MoO3 (space group Pm-3m) / HSE06 / calculated electronic band gap 0.8 eV [measured: MoO3 (α): band gap = 3.0 eV (approximate, reported values vary from 2.7 to 3.2 eV)]
Ca3AsBr3 (space group Pm-3m) / HSE06+D3 / calculated electronic band gap 2.4 eV
Be2SiS4 (space group I-42m) / r2SCAN / calculated electronic band gap 3.2 eV
Cu6GeWS8 (space group F-43m) / HSE06 / calculated electronic band gap 1.7 eV
AgIF4 (space group I4/mcm) / DD-r2SCANH with spin-orbit coupling / calculated electronic band gap 4.8 eV
SrC4O4 (space group C2/c) / DD-r2SCANH with spin-orbit coupling / calculated electronic band gap 5.4 eV
AlSc3B (space group Pm-3m) / HSE06 / calculated electronic band gap 0.0 eV
Ga6CaSr2 (space group P6/mmm) / r2SCAN / calculated electronic band gap 0.0 eV
BaKCl3 (space group P3m1) / DD-RSH-CAM with spin-orbit coupling / calculated electronic band gap 8.6 eV
ThCe3N4Te2 (space group P4mm) / HSE06 / calculated electronic band gap 1.5 eV
shandite-type Pb2Rh3Se2 / r2SCAN / calculated electronic band gap 0.0 eV
Sn2HgSrO6 (space group R32) / r2SCAN / calculated electronic band gap 1.2 eV
Ba4H4ICl3 (space group P4mm) / DD-r2SCANH with spin-orbit coupling / calculated electronic band gap 5.2 eV
RbF3 (space group Ibam) / HSE06 / calculated electronic band gap 4.4 eV
NbCaO2N (space group Cc) / r2SCAN+rVV10 / calculated electronic band gap 2.4 eV [measured: NbCaO2N (alloy, Pnma): band gap = 2.16 eV (diffuse reflectance)]
K3PtH6 (space group P-3m1) / HSE06 / calculated electronic band gap 0.0 eV
V5Ag3O14 (space group P31m) / HSE06 / calculated electronic band gap 3.3 eV
LuCuS2 (space group P3m1) / r2SCAN / calculated electronic band gap 1.6 eV
Sr2GeSe4 (space group Ama2) / PBEsol / calculated electronic band gap 1.7 eV [measured: band gap = 2.0 eV (optical)]
TiCaNa2O4 (space group I-42m) / HSE06 / calculated electronic band gap 5.3 eV
In2Mg2Li (space group Cmcm), spin-restricted / r2SCAN / calculated electronic band gap 0.0 eV
CrSc3C4 (space group Immm) / PBEsol / calculated electronic band gap 0.0 eV
KAgY2S4 (space group R-3m) / HSE06 / calculated electronic band gap 3.1 eV
GeSiO4 (space group P-42_1m) / r2SCAN / calculated electronic band gap 5.2 eV
MoV2O8 (space group Cm) / HSE06 / calculated electronic band gap 2.4 eV
TaNa3Se4 (space group I-43m) / HSE06 / calculated electronic band gap 2.4 eV
Nb3Zr2 (space group I4/mmm) / PBE / calculated electronic band gap 0.0 eV
orthorhombic CaCl2 (space group Pnnm) / HSE06 / calculated electronic band gap 7.1 eV [measured: band gap = 10.5 eV (single crystal, XPS and quantum yield)]
defect chalcopyrite Al2CdS4 / HSE06 / calculated electronic band gap 3.9 eV [measured: band gap = 3.94 eV (single crystal, 85 K, transmittance and reflectance)]
Bi4ZrTi2O12 (space group Aea2) / G0W0 with spin-orbit coupling / calculated electronic band gap 4.0 eV
Ga2Li (space group P6/mmm) / PBE / calculated electronic band gap 0.0 eV
CaLa3Sb2 (space group I4mm) / PBEsol / calculated electronic band gap 0.0 eV